Sr₂Ca₂Zn₂BiAs₃ [Cm] by DFT-PBEsol -> incompressibility 46 GPa
MgZnSSe [Cc] by hybrid DFT (HSE06) (remark: doubtful: it includes the strain energy of another functional's geometry) -> enthalpy of mixing ΔH_mix from the I4̄2d end members Mg₂SSe and Zn₂SSe 7.123 meV/atom
LiCuInAlSe₄ [I4̄] by HISS -> shear sound speed (polycrystalline) 2.217 km/s, Debye characteristic temperature from elastic data 257.1 K
Ge₂STe₃ [Cm], (001) biaxial strain, ε_∥ = +1.6%, ε_⊥ = 0 by rVV10 (remark: doubtful: a control may not isolate what it is meant to, or may not be quite as described) -> lowest zone-center optical phonon frequency (negative if imaginary) 46.36 cm⁻¹
HgZn₃Se₂Te₂ [R3m] by r²SCAN+D3(BJ) -> heat of formation -0.50 eV atom⁻¹
TiTa₂W₃N₆ [P3m1] by DFT-PBEsol -> heat of formation -0.90 eV atom⁻¹
Cd₂Be₃S₃Se₂ [R3m] by hybrid DFT (HSE06) -> V/N 19.5 Å³/atom
V₃Zn₆Al₂Ga [C2/m], 6 GPa by DFT-PBEsol -> lowest zone-center optical phonon frequency (negative if imaginary) 128.6 cm⁻¹
CaCo2Si2 [I4/mmm], +2% uniaxial strain along [110] by MACE-MPA-0 (machine-learned potential) -> lowest zone-center optical phonon frequency (negative if imaginary) 171.2 cm⁻¹
PbCdSn2Se4 [P2/m], +1.6% biaxial strain in the (001) plane by BEEF-vdW -> lowest zone-center optical phonon frequency (negative if imaginary) -41.25 cm⁻¹
HfSn₂GeO₈ [Cmm2] by DFT-PBEsol -> incompressibility 207 GPa
NbNi₄Ga [C2/m] by DFT (r2SCAN) -> lowest zone-center optical phonon frequency (negative if imaginary) 116.6 cm⁻¹
SrLaAsS [R3m], applied [112̄0]–[0001] shear of +1.8% by DFT-PBEsol (remark: without LO-TO splitting) -> highest-frequency Γ mode without LO–TO splitting 207 cm⁻¹
Ga₅AlAs₆ [P31m] by DFT (r2SCAN) -> computed VBM–CBM gap 1.09 eV
Rb₂NaInI₂Cl₂ [P2/m] by r²SCAN+SOC -> heat of formation -1.60 eV atom⁻¹
InAg₆Al [P6̄m2] by DFT-PBEsol (remark: without LO-TO splitting) -> highest-frequency Γ mode without LO–TO splitting 197 cm⁻¹
SnGe₅Pb₂ [R3m] by hybrid DFT (HSE06) -> computed VBM–CBM gap 0.00 eV
AuGa₂AlAs₄ [I4̄2m] by GFN1-xTB (tight binding) -> incompressibility 59 GPa
ScIn₂AuO₆ [P1̄] by hybrid DFT (HSE06) -> computed minimum vertical band gap 3.460 eV
HgZn4Te5 [I-4m2], +1.2% shear strain between [100] and [001] by DFT-PBEsol (remark: without LO-TO splitting) -> highest-frequency Γ mode without LO–TO splitting 194 cm⁻¹
TiZrSnS₆ [Cm], +1.6% equibiaxial strain in (001) by MACE-MPA-0+D3(BJ) (machine-learned potential) -> energy relative to the unstrained structure 3.417 meV/atom, mean biaxial stress (tension positive) 1.565 GPa
EuC₂ [I4/mmm], (001) biaxial strain, ε_∥ = +3%, ε_⊥ = 0 by PET-OMat-S (machine-learned potential) (remark: without LO-TO splitting) -> highest-frequency Γ mode without LO–TO splitting 1762 cm⁻¹ [measured: unstrained EuC2 (C2/c): highest zone-centre phonon = 1837 cm⁻¹ (powder, Raman)]
AgSb₃S₆ [P1̄], using the AgBi₃S₆ cell parameters by DFT (r2SCAN) (remark: without LO-TO splitting) -> highest-frequency Γ mode without LO–TO splitting 307 cm⁻¹
Ca₃Cu₂Zn₂P₄ [P3̄m1], -1.5% uniaxial deformation along [0001] by hybrid DFT (HSE06) -> V/N 18.8 Å³/atom [measured: unstrained Ca3Cu2Zn2P4 (P-3m1): volume = 18.71 Å³/atom (diffraction)]
YCo2GeAs [Fmm2] by PET-OMat-S (machine-learned potential) -> maximum phonon frequency at Γ (simulation cell) 291.8 cm⁻¹
TiGe2 [I4/mmm], on the lattice of WGe2 by DFT (r2SCAN) -> lowest zone-center optical phonon frequency (negative if imaginary) 148.6 cm⁻¹
RbK₂NaBr₄ [P2/m], -1.5% equibiaxial strain in (001) by DFT (r2SCAN) -> V/N 34.7 Å³/atom
KNa2P [Pmmn], +0.75% biaxial strain in the (001) plane by WC -> energy relative to the unstrained structure 0.313 meV/atom, mean biaxial stress (tension positive) 0.237 GPa
SnWMoS6 [Cm], +2% uniaxial strain along [010], other dimensions held by MACE-MPA-0+D3(BJ) (machine-learned potential) (remark: without LO-TO splitting) -> highest-frequency Γ mode without LO–TO splitting 399 cm⁻¹
orthorhombic CsPbBr₃, -1.6% uniaxial deformation along [010] by DFT (r2SCAN) -> a-axis lattice constant 9.940 Å, lattice parameter b 4.537 Å, unit-cell edge length c 16.99 Å, crystal density 5.026 g cm⁻³, mean nearest-neighbour distance 3.112 Å, distance from cesium to the closest atom in its first coordination shell 3.693 Å [measured: CsPbBr3 (perovskite, Pnma): a = 5.874 Å (on the paper's own axes); unstrained CsPbBr3 (orthorhombic, Pnma): density = 4.87 g/cm³ (300 K)]
Al₂In [C2/m] by DFT-PBEsol -> heat of formation 0.14 eV atom⁻¹
ScZrIn [Cmcm] by HISS (remark: doubtful: a missing or small moment may come from starting with too little spin, or none) -> V/N 22.6 Å³/atom